Comparing methods with experiment: volume

C20H19F (P-1): calculated: r2SCAN+rVV10 8.53 Å³/atom | measured: 9.25 Å³/atom (296 K, diffraction)
CaCuF4 (I4/mcm): calculated: HSE06 12.7 Å³/atom; r2SCAN+U+rVV10 12.27 Å³/atom; CHGNet 0.3.0 (machine-learned potential) 13.15 Å³/atom; PBEsol 12.37 Å³/atom; r2SCAN+rVV10 12.28 Å³/atom; PBE 13.1 Å³/atom; r2SCAN 12.45 Å³/atom; r2SCAN+U 12.44 Å³/atom | measured: 12.43 Å³/atom (diffraction)
C8H9N3O2S2 (P-1): calculated: HSE06+D3(BJ) 10.12 Å³/atom; r2SCAN+rVV10 9.88 Å³/atom; LDA 9.351 Å³/atom; BEEF-vdW 11.28 Å³/atom; r2SCAN+D3(BJ) 9.983 Å³/atom; rVV10 10.04 Å³/atom | measured: 10.53 Å³/atom (293 K, diffraction)
YGa (Cmcm): calculated: HSEsol 23.42 Å³/atom; r2SCAN 23.9 Å³/atom; PBEsol 23.16 Å³/atom; vdW-DF-cx 23.29 Å³/atom; PBE0 24.02 Å³/atom; vdW-DF2 25.51 Å³/atom; LDA 22.41 Å³/atom; PBE 24.12 Å³/atom | measured: 23.79 Å³/atom (diffraction)
Ba(SCN)Cl (P21/m): calculated: SevenNet-l3i5 (machine-learned potential) 24.55 Å³/atom; PBEsol 22.63 Å³/atom; MACE-MPA-0+D3(BJ) (machine-learned potential) 23.62 Å³/atom; PBE 24.27 Å³/atom; MACE-MPA-0 (machine-learned potential) 24.9 Å³/atom; LDA 21.38 Å³/atom; r2SCAN 23.55 Å³/atom; HSE06 23.93 Å³/atom | measured: 23.32 Å³/atom (diffraction)
KYbMo2O8 (Pbcn): calculated: r2SCAN 15.2 Å³/atom | measured: 15.13 Å³/atom (273 K, diffraction)
CsHg5Cl11 (C2/m): calculated: r2SCAN+rVV10 27.7 Å³/atom | measured: 28.81 Å³/atom (diffraction)
C4H32N2O20P4Zn (P-1): calculated: r2SCAN+rVV10 8.49 Å³/atom | measured: 8.72 Å³/atom (173 K, diffraction)
NaTiS2 (R-3m): calculated: LDA 16.89 Å³/atom; MACE-MPA-0 (machine-learned potential) 18.34 Å³/atom; SevenNet-l3i5 (machine-learned potential) 18.49 Å³/atom; PBE 18.24 Å³/atom; PET-OMAD-S (machine-learned potential) 17.54 Å³/atom; revTPSS 17.88 Å³/atom; PBEsol 17.49 Å³/atom; PET-OMat-S (machine-learned potential) 18.49 Å³/atom | measured: 17.87 Å³/atom (diffraction)
SmCuP2 (I4/mmm): calculated: PBE 17.72 Å³/atom; r2SCAN 17.59 Å³/atom | measured: 17.90 Å³/atom (diffraction)
ZrC5H5Br3 (P-1): calculated: r2SCAN+rVV10 14.5 Å³/atom | measured: 14.62 Å³/atom (150 K, diffraction)
Heusler Fe2VSn: calculated: optB88-vdW 13.51 Å³/atom; HSE06 14.25 Å³/atom; r2SCAN0 15.25 Å³/atom; PBE 13.62 Å³/atom; r2SCAN 13.76 Å³/atom; PBE0 14.19 Å³/atom; PBEsol 13 Å³/atom; LDA 12.55 Å³/atom | measured: 13.23 Å³/atom (diffraction)
USbSe (P4/nmm): calculated: rVV10 26.52 Å³/atom; r2SCAN 26.36 Å³/atom; HSE06 26.38 Å³/atom; PBEsol 23.62 Å³/atom; MACE-MPA-0 (machine-learned potential) 24.94 Å³/atom; PBE 25.21 Å³/atom; r2SCAN+rVV10 25.89 Å³/atom; PET-OMat-S (machine-learned potential) 25.06 Å³/atom | measured: 25.20 Å³/atom (diffraction)
Y2Pd14B5 (I41/amd): calculated: r2SCAN 13.77 Å³/atom | measured: 14.13 Å³/atom (diffraction)
V4O9 (Pnma): calculated: MACE-MPA-0 (machine-learned potential) 12.3 Å³/atom; PBEsol 11.19 Å³/atom; r2SCAN 11.55 Å³/atom; HISS 11.71 Å³/atom; r2SCAN+U 11.62 Å³/atom | measured: 11.76 Å³/atom (diffraction)
C6H4BrNO (P21): calculated: HSE06+D3 12.69 Å³/atom; r2SCAN+D4 12.04 Å³/atom; rVV10 11.7 Å³/atom; optPBE-vdW 12.28 Å³/atom; r2SCAN+D3(BJ)-ATM 12.05 Å³/atom; r2SCAN+D3(BJ) 11.87 Å³/atom | measured: 11.84 Å³/atom (100 K, diffraction)